Simulation summary

| Compound | Symmetry | System | Theory | Remark | Result | measured |
|---|---|---|---|---|---|---|
| LuGaO3 | P63/mmc | - | DFT-PBE | - | volume 12.4 Å³/atom | - |
| CrFe2B3 | Amm2 | - | MACE-MPA-0 (machine-learned potential) | - | formation energy -0.40 eV/atom | - |
| 3R-gallium(II) selenide | - | +3% biaxial strain in the (0001) plane | PET-MAD-S 1.6+D3(BJ) (machine-learned potential) | - | lowest optical phonon at the zone centre (negative if imaginary) 56.79 cm⁻¹ | - |
| CoAsP | P21 | -1.2% biaxial strain in the (001) plane | DFT-PBE | - | volume 14.2 Å³/atom | - |
| manganese cadmium oxide (Mn7CdO12) | Im-3 | - | DFT-r2SCAN | - | computed gap between filled and empty bands at the mesh's k-points, which can be wider than the band gap (0 if under 0.1 eV) 0.00 eV | - |
| Mg-Pr-Co compound MgPr4Co | F-43m | - | DFT-PBE | - | lattice constant a 14.09 Å | a = 13.995 Å (X-ray diffraction) |
| Li-Ru-In compound LiRuIn2 | Fm-3m | - | PBEsol+SOC | - | density of states within about 0.2 eV of the Fermi level 0.491 states/eV per atom; mean Fermi velocity 6.349 10⁵ m/s | - |
| GaP (gallium(III) phosphide) | - | free-standing 2D crystal, on the lattice of GaAs | DFT-PBE | - | ionization potential 5.34 eV | - |
| WMoCO | P3m1 | - | DFT-r2SCAN | doubtful: it includes the strain energy of another functional's geometry | formation energy -0.35 eV/atom | - |
| hafnium tungsten titanium carbide (Hf2WTi2C5) | R3m | +2.25% uniaxial strain along [1-100], other dimensions held | DFT-PBEsol | - | density of states within about 0.2 eV of the Fermi level 0.245 states/eV per atom; energy relative to the unstrained cell 8.901 meV/atom; uniaxial stress, positive in tension 11.57 GPa | - |
| Heusler Co2MnSb | - | - | PW91 | doubtful | density of states within about 0.2 eV of the Fermi level 0.282 states/eV per atom; spin polarisation near the Fermi level 64.28 % | - |
| ordered W0.5Mo0.5N | Pmm2 | - | r2SCAN+rVV10 | - | volume 10.1 Å³/atom | - |
| SnZnPAs | Pmm2 | - | DFT-r2SCAN | - | volume 23.8 Å³/atom | - |
| Mn-Fe-Co-Ni compound MnFeCo2Ni4 | Pmm2 | - | DFT-PBEsol | - | volume 10.6 Å³/atom | - |
| Ga2SeS | R3m | at 6 GPa | PET-OMat-S+D3(BJ) (machine-learned potential) | - | volume 20.2 Å³/atom | - |
| Cr2CO | R-3m | - | DFT-PBE | not the ground state; doubtful: it includes the strain energy of another functional's geometry | formation energy -0.53 eV/atom | - |
| mercury tin sulfide (HgSnS2) | P-6m2 | - | B3LYP | - | computed smallest direct gap 1.095 eV | - |
| hafnium zirconium titanium oxide (HfZr2TiO8) | P-4m2 | - | DFT-HSE06 | - | computed band gap 3.81 eV | - |
| SnGeSi4N8 | Pm | -3% biaxial strain in the (001) plane | GFN1-xTB (tight binding) | doubtful | hole mass (harmonic mean over directions) 4.348 m_e | - |
| B2 iron monoaluminide | - | -2% uniaxial strain along [001] | DFT-PBE | - | density of states within about 0.2 eV of the Fermi level 1.099 states/eV per atom; mean Fermi velocity 3.031 10⁵ m/s; spin polarisation near the Fermi level -78.00 %; largest spin moment on one atom 0.816 μB; energy relative to the unstrained cell 2.450 meV/atom; uniaxial stress, positive in tension -3.090 GPa | unstrained FeAl (Pm-3m): ordered moment 0 μB (for Fe) |
| Ba2TiSnO6 | P4/mmm | +1% uniaxial strain along [001] | DFT-PBE | - | lattice constant a 5.779 Å; lattice constant c 4.161 Å; density 6.419 g/cm³; mean distance to the nearest neighbour 2.195 Å; shortest distance from Ba to its first shell of neighbours 2.890 Å; longest distance from Ba to its first shell of neighbours 2.917 Å | - |
| ordered WS1.5Se0.5 | - | free-standing 2D crystal, +2% biaxial strain in its plane | GFN1-xTB (tight binding) | - | electron effective mass 0.38 m_e | - |
| potassium zirconium molybdenum oxide (K2ZrMoO6) | P4/mmm | at 4 GPa | DFT-PBE | - | density of states within about 0.2 eV of the Fermi level 0.114 states/eV per atom | - |
| TiMg2SiO6 | R3 | - | MACE-MPA-0 (machine-learned potential) | - | elastic constant C44 77.12 GPa; Poisson's ratio (Hill average) 0.264; longitudinal speed of sound in a polycrystal 8.852 km/s; transverse speed of sound in a polycrystal 5.015 km/s; elastic Debye temperature 776.0 K | - |